DFT results

With BLYP, we obtain for monoclinic Ba<sub>2</sub>Sn<sub>3</sub>PbTe<sub>6</sub> (space group Cm) a hole effective mass (harmonic mean over directions) of 0.232 m_0.

Calculations on a neutral vacant gallium site (VGa) (site 1 of 2) in monoclinic Ga<sub>3</sub>AlB<sub>4</sub>N<sub>8</sub> (space group Cm) (32-atom supercell) with r2SCAN+rVV10 yield a total spin moment per cell of 3 μB and a maximum atom-resolved spin moment of 0.538 μB.

With GGA-PBEsol, we obtain for a neutral vacant phosphorus site (VP) (site 1 of 4) in rhombohedral InGa<sub>5</sub>P<sub>6</sub> (space group R3) (24-site supercell, all Δμ = 0 relative to the elemental phases) a formation energy E<sub>f</sub> of 2.80 eV.

With GGA-PBEsol, we obtain for a substitutional molybdenum impurity at the gadolinium site (MoGd) in hexagonal gadolinia (substitution level 1/12) a total spin moment per cell of 80 μB and a maximum atom-resolved spin moment of 6.850 μB.

Calculations on a substitutional cobalt impurity at the selenium site (CoSe) (site 1 of 3) in monoclinic hafnium triselenide (space group P2<sub>1</sub>/m) (substitution level 1/24) with BEEF-vdW (remark: doubtful: it includes the strain energy of another functional's geometry) yield an energy of substitution of 1.70 eV.

Calculations on the (10-10) surface of hexagonal Ti<sub>3</sub>Ir<sub>2</sub>Ge<sub>3</sub> (space group P-62m) (t<sub>film</sub> = 12.2 Å) with optB88-vdW yield a density of electronic states g(E) within roughly 0.2 eV on either side of the Fermi level of 0.872 states/eV per atom.

Calculations on hexagonal Ta<sub>2</sub>CN (space group P-6m2) with HSE yield a density of electronic states g(E) within roughly 0.4 eV on either side of the Fermi level of 0.420 states/eV per atom.

With GGA-PBEsol, we obtain for hexagonal Sr<sub>3</sub>PdAl<sub>3</sub>Ge<sub>2</sub> (space group P-62m) an enthalpy of formation of -0.55 eV per atom.

Calculations on Zr3Pt2NiGe3 (space group Imm2) with PBEsol+DMFT yield a computed bandgap energy of 0.81 eV.

Calculations on a neutral vacant arsenic site (VAs) (site 2 of 2) in hexagonal Y<sub>4</sub>As<sub>3</sub>Te (space group P6<sub>3</sub>/mmc) (48-site supercell, all Δμ = 0 relative to the elemental phases) with r²SCAN yield a formation energy E<sub>f</sub> of 4.47 eV.

Calculations on Li substituting for Co in Na2CoSe2 (space group Ibam) (1 in 6) with HSE (remark: not the ground state) yield a total spin moment per cell of 15.89 μB and a maximum atom-resolved spin moment of 2.618 μB.

With r²SCAN, we obtain for tetragonal RhNi<sub>4</sub> (space group I4/m) a mean atomic volume of 11.3 Å^3/atom.

With r²SCAN, we obtain for the (100) surface of tetragonal YIrPtSi<sub>2</sub> (space group P4/nmm) (t<sub>film</sub> = 4.1 Å) a WF of 4.42 eV.

With LDA, we obtain for a neutral vacant tantalum site (VTa) in monoclinic Ba<sub>2</sub>Ta<sub>2</sub>O<sub>7</sub> (space group C2/m) (33-atom supercell) a total spin moment per cell of 1 μB and a maximum atom-resolved spin moment of 0.355 μB.

With LDA (VWN), we obtain for rhombohedral SnZrO<sub>3</sub> (space group R-3) a computed bandgap energy of 2.04 eV.

With r²SCAN, we obtain for a neutral vacant arsenic site (VAs) (8-fold site) in tetragonal Ca<sub>6</sub>As<sub>3</sub>O<sub>2</sub> (space group I4/mmm) (33-atom supercell) an average displacement of first-nearest-neighbor atoms away from the defect site of 0.235 angstrom and a maximum atomic displacement in the host lattice of 0.262 angstrom.

Calculations on a substitutional vanadium impurity at the hafnium site in monoclinic Hf<sub>2</sub>ZrTiSe<sub>8</sub> (space group P2/m) (substitution level 1/6) with r2SCAN+D3(BJ) yield an energy of substitution of 2.58 eV.

Calculations on a (110) film of Zr2Al3 (about 9 Å thick ({210} on the underlying cubic axes), with Zn for the outermost Al) with HSE yield a density of electronic states g(E) within roughly 0.2 eV on either side of the Fermi level of 0.545 states/eV per atom.

Experiment gives CoPd (alloy, Fm-3m) a saturation moment per atom of 1.165 μB (magnetic induction). With GGA-PBEsol, we obtain for monoclinic CoPd (space group P2<sub>1</sub>/m) a net magnetization of 1.10 μB/atom.

Calculations on a neutral vacant calcium site (VCa) (next to 2 Au, 6 Ca and 6 Pt) in orthorhombic Ca<sub>6</sub>Pt<sub>5</sub>Au (space group Immm) (24-atom supercell) with LDA yield a density of electronic states g(E) within roughly 0.4 eV on either side of the Fermi level of 0.321 states/eV per atom.

Calculations on S substituting for N (next to 3 Ta and 3 Ti) in Ti2TaW2N5 (space group P3m1) (1 in 20) with r2SCAN+SOC yield a density of electronic states g(E) within roughly 0.4 eV on either side of the Fermi level of 0.403 states/eV per atom.

With r²SCAN, we obtain for a substitutional nitrogen impurity at the phosphorus site (NP) (site 1 of 2) in trigonal In<sub>6</sub>P<sub>2</sub>As<sub>3</sub>Sb (space group P3m1) (substitution level 1/6) a cell length a of 3.954 angstrom, a c-axis length of 20.05 angstrom, an average distance from the dopant site to its 6 nearest neighbors of 2.499 angstrom and a volume change per atom of -2.035 %.

Calculations on orthorhombic titanium orthosilicate (space group Pmmm) with r²SCAN yield a cell length a of 2.803 angstrom, a b of 6.254 angstrom, a c-axis length of 6.289 angstrom, a density of 4.217 g/cm^3, an average nearest-neighbour interatomic distance of 1.834 angstrom and a mean bond length at the Ti site for 6-fold coordination of 1.917 angstrom.

Calculations on the (001) surface of Mn3Co2 (space group C2/c) (11.7 Å film) with optPBE-vdW (remark: doubtful) yield a WF of 4.60 eV.

With HSE, we obtain for monoclinic Cd<sub>2</sub>HgTe<sub>3</sub> (space group C2) a computed widest DOS gap near the Fermi level E<sub>F</sub> of 1.184 eV and a computed energy separation between the highest filled and lowest empty states of 1.184 eV.

With optPBE-vdW, we obtain for a substitutional ruthenium impurity at the iridium site (RuIr) in monoclinic Ca<sub>2</sub>Ir<sub>2</sub>GaAl (space group C2/c) (substitution level 1/8) a density of electronic states g(E) within roughly 0.4 eV on either side of the Fermi level of 0.419 states/eV per atom.

Calculations on a neutral vacant sulfur site (VS) (next to 1 Pt and 2 Sn) in monoclinic TiSn<sub>2</sub>PtS<sub>8</sub> (space group P2/m) (24-atom supercell) with rVV10 yield a density of electronic states g(E) within roughly 0.4 eV on either side of the Fermi level of 0.240 states/eV per atom.

With r²SCAN, we obtain for InAg8Te6 (space group P1) (close pair) (remark: doubtful: the cells may differ in a second way, such as a distortion that only some of them made, so their differences needn't come from the stated change) a pair interaction energy E<sub>int</sub> (negative values indicate attraction) of -0.392 eV.

With GGA-PBEsol, we obtain for the (11-20) surface of rhombohedral MgSc<sub>2</sub>Au<sub>4</sub>In (space group R-3m) (t<sub>film</sub> = 11.7 Å) a WF of 4.06 eV.

With GGA-PBEsol, we obtain for a substitutional zinc impurity at the palladium site (ZnPd) in cubic Y<sub>2</sub>Pd<sub>6</sub>B (space group Fm-3m) (substitution level 1/24) a density of electronic states g(E) within roughly 0.4 eV on either side of the Fermi level of 0.412 states/eV per atom.

Calculations on the (110) surface of orthorhombic LaPSe (space group Pnma) (t<sub>film</sub> = 10.3 Å) with HISS+SOC yield an electron affinity (EA) of 3.03 eV.

With PET-OMAD-S (machine-learned potential), we obtain for the (10-10) surface of HfMoSi (space group P-62m) (12.1 Å film) a surface energy γ of 2.61 J/m2.